compound  space group  case  method  remark  result  lab value
Cd6HgTe7  P1  neutral Cd vacancy (site 4 of 6), 28-atom cell, from the pure elements  LDA  -  formation energy 2.28 eV  -
KBa₂BiO  No. 10  O-site Cl (Cl_O), 1 out of 6  SevenNet-l3i5 (machine-learned potential)  -  ΔE_sub 0.80 eV  -
Sc₄NiCu₂Ga(112̄0)  No. 166  9.1 Å thick  PBEsol  -  calculated band gap Eg 0.00 eV  -
Ga₂V₂O₇  No. 12  -  r2SCAN+rVV10  -  V/N 11.5 Å³ per atom  -
zirconium germanate  No. 141  -  PBEsol  -  elastic stiffness coefficient c13 142.4 GPa; elastic stiffness coefficient c33 436.3 GPa; elastic stiffness coefficient c44 85.93 GPa; Poisson's ratio νH in the Hill approximation 0.319; polycrystalline longitudinal sound velocity 7.690 km s⁻¹; transverse sound velocity vt of the polycrystalline aggregate 3.964 km s⁻¹  -
tantala  No. 59  Ta-site Rh (Rh_Ta), Rh doping level: 25%  PBEsol+DMFT  -  highest long-lived on-site d-electron moment in the paramagnetic (PM) phase 0.224 μB; largest equal-time local magnetic moment of any d shell 1.481 μB  -
SrCa₂Zn₂  No. 139  -  r²SCAN  -  a-axis lattice constant 4.970 Å; cell parameter along the c axis 12.82 Å; ρ 3.130 g/cc; avg. NN distance rNN 3.000 Å; minimum interatomic distance 2.464 Å  -
scandium(III) selenide  No. 163  neutral Se interstitial (Seᵢ), supercell size: 40 atoms  HISS  -  calculated maximum gap around the Fermi energy 1.980 eV; calculated gap between the highest occupied and lowest unoccupied levels 1.980 eV  undoped Sc2Se3 (Fddd): band gap = 2.13 eV
ScZr₅N₆  No. 12  Zr-site Hf (Hf_Zr) (site 3 of 3), 1 out of 15  PET-OMat-S (machine-learned potential)  -  ΔE_sub -0.07 eV  -
La3As2S  P-3m1  (10-10) surface, 11.1 Å film  PBEsol  -  DOS near EF (about ±0.2 eV) 0.711 states/eV per atom  -
CdHg₄Se₂Te₃(112̄0)  No. 160  4.5 Å thick  TASK  -  ionisation energy 5.37 eV  -
Hf4AuC2P  P-6m2  (11-20) surface, 5.0 Å film  r²SCAN  -  avg. NN distance rNN 2.318 Å; vertical distance between the film's topmost and bottommost nuclei 3.821 Å; minimum interatomic distance 2.123 Å  -
Cd₃Se₂Te(010)  No. 9  11.4 Å thick  mTASK  -  ionisation energy 5.70 eV  -
AgSbF₄  No. 123  -  PBEsol  -  bulk modulus 83 GPa  -
BaCuCoF₆  No. 5  -  HISS  -  maximum local spin moment 2.705 μB  -
Sb₂SnSe₅  No. 1  -  r2SCAN+D3(BJ)  -  a-axis lattice constant 6.545 Å; length of lattice vector b 6.846 Å; cell parameter along the c axis 7.016 Å  -
Zr₃IrNi₂Zn₃  No. 189  -  optB88-vdW  -  DOS near EF (about ±0.4 eV) 0.754 states/eV per atom  -
Sc2GaAl2N5  R-3m  neutral Sc vacancy, 40-atom cell  r²SCAN  -  calculated maximum gap around the Fermi energy 1.720 eV; calculated gap between the highest occupied and lowest unoccupied levels 0.000 eV  -
InGa₂AlP₄(112̄0)  No. 156  7.8 Å thick  r²SCAN  -  surface energy 0.73 J/m²  -
ScZrBi(001)  No. 129  7.9 Å thick  r²SCAN  -  avg. NN distance rNN 3.034 Å; vertical distance between the film's topmost and bottommost nuclei 4.774 Å; minimum interatomic distance 3.034 Å  -
AuSbTe  No. 15  Te-site Bi (Bi_Te), 1 out of 12  HSE06  -  calculated maximum gap around the Fermi energy 0.280 eV; calculated gap between the highest occupied and lowest unoccupied levels 0.000 eV  -
K2TiBr4I2  C2/m  (001) surface, 12.5 Å film  rev-vdW-DF2  doubtful: it includes the strain energy of another functional's geometry  surface energy 0.13 J/m²  -
cubic Rb3Bi  Fm-3m  -  HSE06  -  calculated min. direct gap 0.604 eV  -
ordered Cd₀.₂Zn₀.₈O  No. 82  O-site N (N_O) (next to 1 Cd and 3 Zn), 1 out of 15  r2SCAN+D4  -  total magnetic moment per cell 1 μB; maximum local spin moment 0.574 μB  -
NiBiO₄(110)  No. 109  9.5 Å thick  PBEsol+DMFT  -  highest long-lived on-site d-electron moment in the paramagnetic (PM) phase 0.925 μB; largest equal-time local magnetic moment of any d shell 1.395 μB  -
SrPdAl₃  -  (100)-cut slab, ~13 Å thick, outermost Al replaced by Sn  HISS  -  DOS near EF (about ±0.2 eV) 0.384 states/eV per atom  -
ZrNi2Si2  I4/mmm  Ga substituting for Si, 10% Ga  r²SCAN  -  a-axis lattice constant 3.761 Å; cell parameter along the c axis 9.670 Å; mean distance between the dopant and its 5 nearest neighbours 2.338 Å; ΔV_atom/V_atom 0.880 %  -
MgCd₅Te₆  No. 115  Te-site P (P_Te) (site 1 of 3), 1 out of 12  r²SCAN  doubtful  total magnetic moment per cell 0.430 μB; maximum local spin moment 0.074 μB  -
Ba₂WO₅  No. 62  -  r2SCAN+rVV10  -  calculated maximum gap around the Fermi energy 3.246 eV; calculated gap between the highest occupied and lowest unoccupied levels 3.246 eV  band gap = 3.9 eV (powder, UV-vis diffuse reflectance)
Cu₃VSe₂Te₂  No. 35  neutral vanadium antisite on the Te site, supercell size: 32 atoms  r²SCAN  -  mean radial shift ⟨Δr⟩ of the defect's first neighbours (negative if inward) 0.004 Å; max. displacement of host atoms 0.117 Å  -
NbNi₈(100)  No. 139  3.7 Å thick  r²SCAN  -  net magnetic moment μ 0.52 μ_B/atom  -
Hf₂TiPt₉  No. 123  neutral Ti antisite on the Hf site (Ti_Hf), 24-site supercell, all Δμ = 0 relative to the elemental phases  PET-MAD-S 1.6 (machine-learned potential)  -  formation energy 1.00 eV  -